First-principles data

Within r2SCAN meta-GGA, monoclinic AlGaInN3 (No. 8) is found to have a volume of 12.3 Å³ per atom. Within GGA-PBEsol, quaternary Heusler SnNiCoMn (+0.5% biaxial strain in the (001) plane) is found to have a computed band gap of 0.00 eV. hexagonal W3Se2Te4 (No. 187) (-0.8% uniaxial strain along [0001]) was studied in HSE06 hybrid DFT, where its computed band gap equals 0.62 eV. Experiment gives ScSbNi2O6 (R3) an ordered moment of 1.72 μB (for Ni, 4 K, neutron powder diffraction). rhombohedral ScSbNi2O6 (No. 146) was studied in PBEsol+SOC (remark: not the ground state), where its largest spin moment on one atom equals 1.546 μB and its largest orbital moment on one atom, in size equals 0.135 μB. monoclinic ordered Mg0.25Zn0.75Se (No. 6) was studied in GGA-PBEsol, where its bulk modulus equals 60 GPa. Within r2SCAN meta-GGA, rhombohedral Nb3ZrC3 (No. 160) is found to have a formation energy of -0.68 eV per atom. Within rSCAN, trigonal Al3BN3P (No. 156) is found to have a volume of 10.9 Å³ per atom. Within r2SCAN meta-GGA, monoclinic PbZnLiNaSe4 (No. 7) is found to have a lowest optical phonon at the zone centre (negative if imaginary) of 35.32 cm⁻¹.